Experiment gives InSb (F-43m) a transverse speed of sound of 1.91 km/s (293 K). Experiment gives InSb (zincblende, F-43m) a Debye temperature of 200 K (from elastic constants). InSb-IV in Cmcm, orthorhombic was studied in GGA-PBEsol, where its transverse speed of sound in a polycrystal equals 1.722 km/s and its elastic Debye temperature equals 190.8 K. Within HSE06 hybrid DFT, a freestanding sheet of HfO2 is found to have an electron affinity of 2.6 eV. Within GGA-PBEsol, ilmenite-type SnZnO3 in R-3, rhombohedral ((0001) biaxial strain, ε∥ = +3%, ε⊥ = 0) (remark: without LO-TO splitting) is found to have a highest zone-center phonon of 556 cm-1. Within DFT-LDA, MoC in P63/mmc, hexagonal (at the lattice parameters of MoN) is found to have a density of states within about 0.2 eV of the Fermi level of 0.356 states/eV per atom and a mean Fermi velocity of 3.716 10⁵ m/s. When TiO2 (P42/mnm) is measured, the volume is 10.38 Å³/atom (diffraction). TiO2 in P6222, hexagonal was studied in r2SCAN meta-GGA, where its volume equals 20 Å³/atom. Within GGA-PBEsol, PbZrBa2O6 in I4/m, tetragonal is found to have a lattice constant a of 5.943 Å, a lattice constant c of 8.500 Å, a density of 7.401 g/cm³ and a mean distance to the nearest neighbour of 2.229 Å. In the lab, unstrained NiMnO3 (R-3) shows an ordered moment of 2.2 μB (for Mn, neutron diffraction). Within GGA-PBEsol, ilmenite-type NiMnO3 ((0001) biaxial strain, ε = -0.8%) is found to have a largest spin moment on one atom of 2.421 μB. Within PET-OMat-S (machine-learned potential), Ti8C5 in R-3m, rhombohedral ((0001) biaxial strain, ε = -2.4%) is found to have an energy relative to the unstrained cell of 18.40 meV/atom and a mean in-plane stress, positive in tension of -10.30 GPa. Mg2PbSSe2 in P-3m1, trigonal was studied in r2SCAN meta-GGA, where its hole mass (harmonic mean over directions) equals 0.388 m_e. Within optB88-vdW, Hg5Se4Te in I-4m2 (+1% uniaxial strain along [100]) is found to have an energy relative to the unstrained cell of 0.303 meV/atom and a uniaxial stress, positive in tension of 0.305 GPa. Within SevenNet-l3i5 (machine-learned potential), BaAl2HfO6 in P4/mmm is found to have a volume of 11 Å³/atom. TiC in Fm-3m, cubic (at the lattice parameters of HfC) was studied in GGA-PBEsol (remark: without LO-TO splitting), where its highest zone-center phonon equals 324 cm-1.